First-principles data

Measurements on unstrained Ni4B3 (C2/c) find a volume of 8.52 Å³/atom (diffraction). Within GGA-PBE, monoclinic Ni₄B₃ (+1% biaxial strain in the (100) plane) is found to have an atomic volume of 8.7 Å³ per atom.
As measured, NaAuTe (P63/mmc) has a volume of 25.54 Å³/atom (diffraction). sodium gold telluride (NaAuTe) (#129) was studied in PET-OMAD-S (machine-learned potential), where its atomic volume equals 24.4 Å³ per atom.
As measured, RuNb (Pm-3m) has a volume of 16.14 Å³/atom (diffraction). Within GGA-PBEsol, B2 RuNb (#221) is found to have an atomic volume of 15.4 Å³ per atom.
Within r²SCAN, cobalt titanium ruthenium silicide (Co₂TiRuSi₈) (#25) is found to have an atomic volume of 14.0 Å³ per atom.
In the lab, Au2O3 (Fdd2) shows a volume of 12.95 Å³/atom (diffraction). Within GGA-PBEsol, gold oxide (Au₂O₃) (#43) is found to have an atomic volume of 13.1 Å³ per atom.
Within r²SCAN, lanthanum ruthenium indium oxide (La₂RuInO₆) (#87) is found to have an atomic volume of 13.2 Å³ per atom.
barium zirconium tin oxide (Ba₂ZrSnO₆) (#123) was studied in PET-OMat-S (machine-learned potential), where its atomic volume equals 14.9 Å³ per atom.
Within r²SCAN, intermetallic PtCu (#156) is found to have an atomic volume of 13.7 Å³ per atom.